In experiments on LiC (Immm), the formation enthalpy is -59.4 kJ/mol for Li2C2 (298 K). DFT-PBEsol gives LiC (Immm) a formation energy of 0.05 eV/atom.
In experiments on Gd2O2Se (P-3m1), the volume is 17.81 Å³/atom (diffraction). SevenNet-l3i5+D3(BJ) (machine-learned potential) gives Gd$_{2}$O$_{2}$Se (P$\bar{3}$m1) a V/N of 17.8 A^3/atom.
PET-OMat-S+D3(BJ) (machine-learned potential) gives CdZnNBr (R3m) a lowest zone-center optical phonon frequency (negative if imaginary) of 36.66 cm-1.
DFT-PBEsol predicts that BiScO$_{3}$ (R3m) (at 2.5 GPa) has a unit cell dimension a of 5.776 angstrom, a cell parameter along the c axis of 7.306 angstrom, a volumetric mass density of 7.125 g/cm³, an average nearest-neighbor distance ⟨d$_{NN}$⟩ of 2.039 angstrom and an average distance from the Sc site to its 6 nearest neighbors of 2.090 angstrom.
DFT-PBEsol gives PbSnF$_{2}$I$_{2}$ (P4mm) a hole effective mass (harmonic mean over directions) of 1.304 m0.
DFT-PBEsol gives GaAlO$_{3}$ (Cm) (uniaxial strain ε = +1.6% along [001]) a unit cell dimension a of 11.96 angstrom, a b of 2.981 angstrom, a cell parameter along the c axis of 5.812 angstrom, a volumetric mass density of 4.787 g/cm³, an average nearest-neighbor distance ⟨d$_{NN}$⟩ of 1.831 angstrom and a shortest Ga nearest-neighbour distance of 1.823 angstrom.
PET-OMat-S (machine-learned potential) gives α-Sn (Fd-3m) (+0.75% biaxial strain in the (001) plane) an energy relative to the unstrained structure of 0.449 meV/atom and an avg. in-plane stress (+ = tension) of 0.280 GPa.
PET-MAD-S 1.6 (machine-learned potential) predicts that In$_{3}$GaNSb$_{3}$ (Amm2) has a lowest zone-center optical phonon frequency (negative if imaginary) of 37.32 cm-1.
hybrid DFT (HSE06) predicts that a two-dimensional crystal of WS$_{2}$ (both in-plane lattice constants changed by -2%) has an ionization potential of 6.12 eV.
DFT (r2SCAN) predicts that Zn$_{3}$SSe$_{2}$ (Cmc2$_{1}$) (under biaxial strain of -4.5% in the (100) plane, other dimensions fixed) has a hole effective mass (harmonic mean over directions) of 0.381 m0, an energy relative to the unstrained structure of 50.21 meV/atom and an avg. in-plane stress (+ = tension) of -8.830 GPa.
rSCAN predicts that Ba$_{2}$ZrTiO$_{6}$ (P4/mmm) (remark: doubtful: it includes the strain energy of another functional's geometry) has a formation energy of -3.50 eV/atom.
DFT-PBEsol predicts that LaWAs3 (R-3c) has a formation energy of -0.36 eV/atom.
DFT (r2SCAN) predicts that In$_{5}$AlN$_{6}$ (R3) has a unit cell dimension a of 6.013 angstrom, a cell parameter along the c axis of 16.80 angstrom, a volumetric mass density of 6.487 g/cm³ and an average nearest-neighbor distance ⟨d$_{NN}$⟩ of 2.043 angstrom.
DFT-PBEsol gives VW$_{7}$N$_{8}$ (P3m1) (uniaxial strain ε = +0.75% along [0001]) a unit cell dimension a of 5.639 angstrom, a cell parameter along the c axis of 5.725 angstrom, a volumetric mass density of 15.27 g/cm³, an average nearest-neighbor distance ⟨d$_{NN}$⟩ of 2.136 angstrom, a shortest W nearest-neighbour distance of 2.137 angstrom and a maximum first-shell W–neighbour separation r$_{max}$ of 2.208 angstrom.
PBE+D3(BJ) gives Mo3ReS8 (Pmm2) (-2% biaxial strain in the (010) plane) a unit cell dimension a of 3.071 angstrom, a b of 12.15 angstrom, a cell parameter along the c axis of 5.341 angstrom, a volumetric mass density of 6.085 g/cm³, an average nearest-neighbor distance ⟨d$_{NN}$⟩ of 2.384 angstrom and a shortest Mo nearest-neighbour distance of 2.385 angstrom.
vdW-DF2 predicts that BaSrHfTiO$_{6}$ (Pmm2) has a formation energy of -3.67 eV/atom.
SCAN predicts that half-Heusler MgAuSn has a DOS near E$_{F}$ (about ±0.2 eV) of 0.326 states/eV per atom and an average Fermi velocity of 10.50 10⁵ m/s.
DFT-PBE predicts that InCrCN (P4/mmm) has a volumetric mass density of 6.877 g/cm³, an average nearest-neighbor distance ⟨d$_{NN}$⟩ of 2.256 angstrom, a unit cell dimension a of 3.191 angstrom, a cell parameter along the c axis of 4.574 angstrom and an average distance from the Cr site to its 6 nearest neighbors of 2.266 angstrom.
PBE0@PBE gives MgCdHF$_{3}$ (Cmcm) (at 3 GPa) a computed minimum direct energy gap of 7.260 eV.
DFT-PBEsol gives LiCuO2 (P3m1) (+5.4% shear strain between [11-20] and [0001]) (remark: doubtful: the cell may not be fully relaxed) an energy relative to the unstrained structure of 0.071 meV/atom and a shear stress τ of -0.052 GPa.
DFT-PBEsol gives monoclinic CdGeSi2O7 (C2) an electron effective mass of 0.36 m0.
DFT-PBEsol predicts that V$_{2}$WTa (Fm$\bar{3}$m) has a V/N of 14.7 A^3/atom.
DFT-PBEsol gives Al$_{4}$AsSb$_{3}$ (R3m) a B$_{0}$ of 57 GPa.
RPBE predicts that MgSnCSe (R3m) has a formation energy of 0.36 eV/atom.
DFT-PBE predicts that Ba6MnBi5 (Pmmn) has a maximum spin magnetic moment on a single atom of 3.850 μ_B.
LDA+U gives H$_{2}$Sb$_{2}$HfO$_{6}$ (P$\bar{3}$m1) a computed band gap E$_{g}$ of 2.81 eV.
PET-OMat-S (machine-learned potential) predicts that Ag$_{5}$Ge$_{2}$ (R$\bar{3}$m) (under biaxial strain of +1% in the (10$\bar{1}$0) plane, other dimensions fixed) has an energy relative to the unstrained structure of 1.791 meV/atom and an avg. in-plane stress (+ = tension) of 1.436 GPa.
HSE06@PBE gives Al$_{4}$Se$_{3}$S (P3m1) (under biaxial strain of +3% in the (0001) plane, other dimensions fixed) a computed minimum direct energy gap of 2.422 eV.
PET-OMat-S+D3(BJ) (machine-learned potential) gives WMoO4 (P-6m2) a C$_{44}$ of 9.15 GPa.
DFT-PBEsol gives a 2D sheet of GeBiSbTe4 (+1% uniaxial strain in its plane, at right angles to a shortest lattice vector) (remark: doubtful) an ionization potential of 5.26 eV.
DFT-PBE predicts that GaAl$_{2}$As$_{3}$ (P3m1) (constrained to the GaAl$_{2}$P$_{3}$ lattice) has a lowest zone-center optical phonon frequency (negative if imaginary) of 49.00 cm-1, an ε$_{∞}$ (isotropic average) of 9.915 and a static refractive index n(0) averaged over directions of 3.149.
mBJ gives Li4CaN2 (I41/amd) (-1.2% biaxial strain in the (001) plane) (remark: doubtful) a computed minimum direct energy gap of 1.862 eV.